DFT results

Crystal  Symmetry  System  Theory  Remark  Result  observed
ZrTiCoSi2  I-4m2  -  PW91  -  net magnetic moment μ 0.24 Bohr magnetons per atom  -
HfTi4N5  Immm  sheared by +3.6% between the [010] and [001] axes  MACE-MPA-0 (machine-learned potential)  -  strain energy per atom 5.009 meV/atom; shearing stress 4.446 GPa  -
Sc2AgTiN4  P-6m2  -  PET-MAD-S 1.6 (machine-learned potential)  without LO-TO splitting  highest-frequency Γ mode without LO–TO splitting 629 cm-1  -
TaTiRu2Co2  Imm2  -4.5% equibiaxial strain in (010), other strain components zero  r²SCAN  -  average DOS within approximately ±0.2 eV of the Fermi level 1.035 states/eV per atom; strain energy per atom 114.6 meV/atom; mean in-plane normal stress in the tension-positive convention -32.78 GPa  -
ZnHgSeTe  R3m  -  GGA-PBEsol  -  atomic volume 28.4 A^3/atom  -
WVS4  Cmmm  -  GGA-PBE  -  volumetric mass density 5.539 g/cm3; nearest-neighbor distance averaged over all atoms 2.352 Å; unit-cell parameter a 8.134 Å; unit-cell parameter b 8.273 Å; lattice parameter c 3.234 Å; S-site bond length averaged over the 3 nearest neighbours 2.366 Å  -
SbO2  I41/amd  -  PW91  -  formation energy from the elements -1.03 eV atom⁻¹  Sb2O4 (phase not stated): formation enthalpy = -895.81 kJ/mol, or -1.5474 eV/atom (298 K)
SrNb2O6  P4/mmm  +2.25% equibiaxial strain in (001), other strain components zero  HSE06@PBE  -  calculated direct band gap 3.992 eV  unstrained SrNb2O6 (P21/c): band gap = 4.18 eV (powder, UV-vis diffuse reflectance absorption edge)
MnInGaO4  R3m  -  r²SCAN  not the ground state  average DOS within approximately ±0.2 eV of the Fermi level 0.062 states/eV per atom; DOS spin polarization near E_F 75.33 %; highest spin moment of any atom 4.008 μ_B  -
Ga4TeSe2S  P3m1  -  MACE-MPA-0+D3(BJ) (machine-learned potential)  -  formation energy from the elements -0.53 eV atom⁻¹  -
4H-Cu  -  -  DFT-LDA  without LO-TO splitting  highest-frequency Γ mode without LO–TO splitting 289 cm-1  -
WMoN2  P-3m1  uniaxial strain ε = -1% along [0001]  PET-OMat-S (machine-learned potential)  -  atomic volume 10.1 A^3/atom  -
SnSi4C5  I-4m2  -0.75% biaxial strain in the (001) plane  DFT-LDA  -  calculated VBM–CBM gap 1.04 eV  -
SnSiGe2  P3m1  +3% equibiaxial strain in (0001), other strain components zero  GGA-PBE  without LO-TO splitting  highest-frequency Γ mode without LO–TO splitting 328 cm-1  -
Bi2FeAlO6  R3  +2.4% biaxial strain in the (11-20) plane  GGA-PBE  -  lattice parameter c 14.21 Å; volumetric mass density 7.753 g/cm3; nearest-neighbor distance averaged over all atoms 1.986 Å; min. Fe–1NN distance 1.944 Å; maximum distance from Fe to its first-shell neighbors 2.437 Å; strain along the (11-20) plane normal -1.090 %  -
MgZn2O3  Cm  +2% equibiaxial strain in (001), other strain components zero  GGA-PBE  -  nearest-neighbor distance averaged over all atoms 2.023 Å; min. Mg–1NN distance 2.010 Å; maximum distance from Mg to its first-shell neighbors 2.026 Å  -
RbH  Fm-3m  in the CsH lattice  GGA-PBEsol  -  VRH shear modulus G 6.46 GPa; modulus of elasticity (Hill average) 14.39 GPa; elastic stiffness constant C11 12.85 GPa; elastic stiffness constant C12 2.87 GPa; elastic stiffness constant C44 7.69 GPa  -
Ge4S2SeTe  Pm  -  DFT-LDA  -  formation energy from the elements -0.23 eV atom⁻¹  -
Pb2TeS  Fmmm  -  GGA-PBEsol  -  average DOS within approximately ±0.2 eV of the Fermi level 0.310 states/eV per atom  -
YSiGeNbSe8  I-4m2  -  DFT-LDA  without LO-TO splitting  highest-frequency Γ mode without LO–TO splitting 478 cm-1  -
CuZr  Cm  +2.4% equibiaxial strain in (100), other strain components zero  MACE-MPA-0 (machine-learned potential)  -  strain energy per atom 13.87 meV/atom; mean in-plane normal stress in the tension-positive convention 4.993 GPa  -
wurtzite InAs  -  -  r2SCAN+D3(BJ)  -  θ_D from the mean sound velocity 246.7 K  InAs (F-43m): Debye temperature = 249 K (bulk value)
BiI  Fm-3m  -  GGA-PBE  -  average DOS within approximately ±0.2 eV of the Fermi level 0.850 states/eV per atom; Fermi-surface average of v_F 10.13 10⁵ m/s  -
Nb3S4Se2  -  2D slab  GFN1-xTB (tight binding)  -  average DOS within approximately ±0.2 eV of the Fermi level 1.519 states/eV per atom  -
NbWV2S8  P-6m2  no spin  PBE+D3(BJ)  -  total energy referenced to the ferromagnetically initialised calculation 34.62 meV per V atom  -
Ga2S2Te  I41md  (001) plane strained biaxially by -1.2%  MACE-MPA-0+D3(BJ) (machine-learned potential)  -  atomic volume 25.2 A^3/atom  -
GeTiO3  P4mm  -  GGA-PBE  without LO-TO splitting  highest-frequency Γ mode without LO–TO splitting 838 cm-1  -
C  R-3m  -  r2SCAN+rVV10  without LO-TO splitting  highest-frequency Γ mode without LO–TO splitting 1613 cm-1  C (diamond, Fd-3m): highest zone-centre phonon = 1331 cm⁻¹ (Raman)
In2GaTl2Sb5  Imm2  -  MACE-MPA-0 (machine-learned potential)  -  formation energy from the elements -0.02 eV atom⁻¹  -
Cd4S2SeTe  R3m  +1% biaxial strain in the (0001) plane  GGA-PBEsol  -  atomic volume 28.2 A^3/atom  -
rocksalt CrN  -  -  AM05  not the ground state  average DOS within approximately ±0.2 eV of the Fermi level 0.986 states/eV per atom; Fermi-surface average of v_F 2.941 10⁵ m/s; DOS spin polarization near E_F 36.61 %; highest spin moment of any atom 1.527 μ_B  ordered moment = 2.4 μB (for Cr, in the orthorhombic phase below the Néel point, by neutron diffraction)
rocksalt MoN  -  -  PET-MAD-S 1.6 (machine-learned potential)  -  formation energy from the elements -0.11 eV atom⁻¹  MoN (phase not stated): formation enthalpy = -70 kJ/mol, or -0.363 eV/atom